nordenskiöldine (CaSn(BO3)2): calculated and measured properties

Volume
- calculated, LAK: 11.11 Å³/atom
- calculated, SevenNet-l3i5 (machine-learned potential): 11.43 Å³/atom
- calculated, r²SCAN+rVV10: 10.9 Å³/atom
- calculated, DFT (LDA): 10.68 Å³/atom
- calculated, DFT-PBEsol: 11.03 Å³/atom
- calculated, r²SCAN+U: 11.01 Å³/atom
- calculated, hybrid DFT (HSE06): 11.05 Å³/atom
- calculated, DFT (r2SCAN): 11.01 Å³/atom
- calculated, PET-OMAD-S (machine-learned potential): 10.99 Å³/atom
- calculated, r²SCANh: 10.94 Å³/atom
- calculated, SevenNet-0 (machine-learned potential): 11.4 Å³/atom
- calculated, WC: 10.99 Å³/atom
- calculated, PET-OMat-S (machine-learned potential): 11.41 Å³/atom
- calculated, DFT-PBE: 11.39 Å³/atom
- experiment: 10.96 Å³/atom (diffraction)

Lattice constant c
- calculated, DFT-PBEsol: 16.06 Å
- calculated, DFT-PBE: 16.35 Å
- calculated, DFT (r2SCAN): 16.11 Å
- experiment: 15.95 Å (nordenskiöldine, dolomite type, X-ray powder diffraction)
- experiment: 16.066 Å (nordenskioldine, dolomite type)
- experiment: 16.08 Å (nordenskioldite, dolomite type)

Lattice constant a
- calculated, DFT (r2SCAN): 4.868 Å
- calculated, DFT-PBEsol: 4.877 Å
- calculated, DFT-PBE: 4.919 Å
- experiment: 4.86 Å
- experiment: 4.853 Å (nordenskiöldine)
- experiment: 4.858 Å (nordenskioldite, dolomite type)
- experiment: 4.857 Å (nordenskioldine, dolomite type)